We ran GGA-PBEsol on an isolated sheet of ordered MoS1.5Se0.5 (uniaxially strained by +1.5% along a shortest lattice vector) (remark: doubtful) and found that its electron affinity is 3.96 eV.
We ran GGA-PBEsol on VLi2Se2 (space group P-4m2, no. 115) (P-4m2 ordered phase, 67% dissimilar pairs) and found that its net moment is 0.60 μB per atom.
When TlFe3Te3 (space group P63/m, no. 176) is calculated with r²SCAN, the net moment is 0.96 μB per atom.
We ran r²SCAN on Al2GaB2As5 (space group Imm2, no. 44) ([100] axis strained by -3%, remaining dimensions unchanged) and found that its hole mass (harmonic mean over directions) is 0.255 m_e, its energy relative to the unstrained cell is 10.21 meV/atom and its uniaxial stress, positive in tension is -5.957 GPa.
When Zn2CdSeTe2 (space group Cm, no. 8) is calculated with optB88-vdW (remark: doubtful: it includes the strain energy of another functional's geometry), the energy of formation is -0.50 eV per atom.
When ordered In1.5Ga0.5O3 (space group R3, no. 146) (ε_biax = -2% in the (0001) plane) is calculated with HSE06@PBE, the computed smallest direct gap is 2.802 eV.
When CdZnS2 (space group P-4m2) (on the lattice of CdZnSe2) is calculated with GGA-PBEsol, the mean electron mass is 0.11 electron masses.
We ran PET-MAD-S 1.6+D3(BJ) (machine-learned potential) on ordered In0.75Ga0.25Se (space group P3m1, no. 156) (+0.75% uniaxial deformation along [1-100]) and found that its volume is 28.3 Å³ per atom.
When Zn2CdMgO4 (space group P3m1, no. 156) (under 16 GPa) is calculated with LDA, the lattice constant a is 3.151 Å, the lattice constant c is 10.52 Å, the density is 6.084 g/cm³, the mean distance to the nearest neighbour is 1.911 Å, the shortest distance from O to its first shell of neighbours is 1.868 Å and the longest distance from O to its first shell of neighbours is 2.106 Å.
When TaSi4C5 (space group Cm, no. 8) is calculated with PET-OMat-S (machine-learned potential), the bulk modulus is 200 GPa.
When VHfB2 (space group Pmn21, no. 31) (same cell size and shape as HfTiB2) is calculated with GGA-PBE, the density of states within about 0.2 eV of the Fermi level is 0.434 states/eV per atom.
When ZrHf2Y (space group Pmm2, no. 25) is calculated with SevenNet-0 (machine-learned potential), the energy of formation is 0.12 eV per atom.
When Zn3S2Te (space group I-4m2, no. 119) (ε_biax = -3% in the (001) plane) is calculated with r²SCAN, the volume is 21.8 Å³ per atom.
When BaY2Ta2O9 (space group I4/mmm) (at 4 GPa) is calculated with r²SCAN, the hole mass (harmonic mean over directions) is 1.431 m_e.
We ran GGA-PBE on Ta2LiKO6 (space group Pmm2, no. 25) (+1.6% uniaxial deformation along [010]) and found that its longest distance from Ta to its first shell of neighbours is 2.128 Å and its mean transverse strain is -0.367 %.
When Ag4NBr (space group P-43m, no. 215) is calculated with revPBE, the energy of formation is 0.50 eV per atom.
When Mo2S2TeSe (space group P3m1, no. 156) is calculated with rev-vdW-DF2, the lattice constant a is 3.290 Å, the lattice constant c is 25.72 Å, the density is 6.371 g/cm³, the mean distance to the nearest neighbour is 2.493 Å, the shortest distance from Te to its first shell of neighbours is 2.715 Å and the longest distance from Te to its first shell of neighbours is 2.716 Å.
Measurements on ZnSe (F-43m) find a volume of 22.55 Å³/atom (diffraction). When ZnSe (space group P4/nmm, no. 129) is calculated with PBE+D3(BJ), the volume is 21.4 Å³ per atom.
We ran HSE on ScInGa2O6 (space group P-3m1) (-1% biaxial strain in the (10-10) plane) and found that its computed band gap is 3.87 eV.
We ran rev-vdW-DF2 on ordered GeS0.5Se0.5 (space group P21/m, no. 11) and found that its mean electron mass is 0.25 electron masses.
When ScLiSTe (space group Pmm2, no. 25) is calculated with BLYP (remark: without LO-TO splitting), the top optical phonon is 363 cm⁻¹.
In experiments on Zn (P63/mmc), the volume is 15.21 Å³/atom (diffraction). When hcp Zn (space group P63/mmc, no. 194) is calculated with vdW-DF-cx, the volume is 13.8 Å³ per atom.
When Li3SrInTe4 (space group P-43m) is calculated with GGA-PBE, the volume is 34.5 Å³ per atom.
When InGaAsSb (space group R3m, no. 160) is calculated with GGA-PBE, the energy of formation is -0.21 eV per atom.
We ran GGA-PBEsol on Al2ScYO6 (space group P21/c, no. 14) (under 7.5 GPa) and found that its mean electron mass is 0.47 electron masses.
Experiment gives unstrained ZnS (8H, P63mc) a band gap of 3.83 eV. We ran HSE06@PBE on 8H-ZnS (space group P63mc, no. 186) (-1.5% uniaxial deformation along [0001]) and found that its computed smallest direct gap is 3.167 eV.
We ran GGA-PBE on Mn2CaBaO6 (space group P-6m2, no. 187) (remark: doubtful: the gap is so narrow that the bands may be inverted) and found that its hole mass (harmonic mean over directions) is 2.884 m_e.
When FeNa2O4 (space group Cmcm, no. 63) is calculated with r²SCAN, the largest spin moment on one atom is 1.300 μB.
We ran LDA on TiCo2Ni (space group P4/mmm) (on the lattice of FeCo2Ni) and found that its net moment is 0.14 μB per atom.
We ran GGA-PBE on TiMg2GeO6 (space group R3, no. 146) (ε_biax = +0.8% in the (0001) plane) and found that its mean electron mass is 1.32 electron masses.
When Ga2Ca (space group P63/mmc, no. 194) (under 0.5 GPa) is calculated with GGA-PBE, the change in volume is -1.040 %.
When HfTi5N6 (space group P-1) (-1.2% biaxial strain in the (100) plane) is calculated with r²SCAN, the density of states within about 0.4 eV of the Fermi level is 0.383 states/eV per atom, the energy relative to the unstrained cell is 5.902 meV/atom and the mean in-plane stress, positive in tension is -8.520 GPa.